PBEsol gives ordered Zr0.5Ti0.5CoCuIn in P-4m2 a volume per atom of 15 Å3/atom.
rVV10 predicts that ordered HfSnSe1.5S2.5 in Cm has a volume per atom of 25 Å3/atom.
SOGGA gives Ruddlesden-Popper ZrBa2O4 (at 9 GPa) a volume per atom of 15 Å3/atom. Experiment gives ZrBa2O4 (I4/mmm) at ambient pressure a volume of 17.16 Å³/atom (diffraction).
BLYP gives RhAg4 in I4/m (+1.2% uniaxial strain along [001]) a volume per atom of 18 Å3/atom.
HSE06 predicts that Mg3PbSeTe3 in Pmm2 has a volume per atom of 35 Å3/atom.
r2SCAN+D3(BJ)-ATM predicts that tetragonal zircon VBiO4 in I41/amd has a volume per atom of 14 Å3/atom. In experiments on VBiO4 (I41/amd), the volume is 14.63 Å³/atom (diffraction).
TM gives Al2BAs3 in Imm2 (-0.5% biaxial strain in the (100) plane) a volume per atom of 19 Å3/atom.
rSCAN gives AlTa4Si in I422 a volume per atom of 17 Å3/atom.
PET-OMAD-S (machine-learned potential) predicts that ScHf5 in P-62m has a volume per atom of 22 Å3/atom.
HSE06+D3(BJ) predicts that Sn3S4Se2 in C2/m (-1.5% uniaxial strain along [010]) has a volume per atom of 23 Å3/atom.
r2SCAN predicts that Ba2AgMg in Amm2 has a volume per atom of 41 Å3/atom.
r2SCANh gives ZnAg2Br4 in I-4 a volume per atom of 29 Å3/atom.
GAM predicts that Ru2YLaGe2Si4 in Amm2 has a volume per atom of 17 Å3/atom.
OFR2 predicts that SrSbBiO6 in P312 (-3% uniaxial strain along [11-20]) has a volume per atom of 15 Å3/atom.
HSE06 gives Bi3Ca4Au4Sb in P-43m a volume per atom of 27 Å3/atom.
vdW-DF3-opt1 gives ZnPdTi2 in I4/mmm a volume per atom of 15 Å3/atom.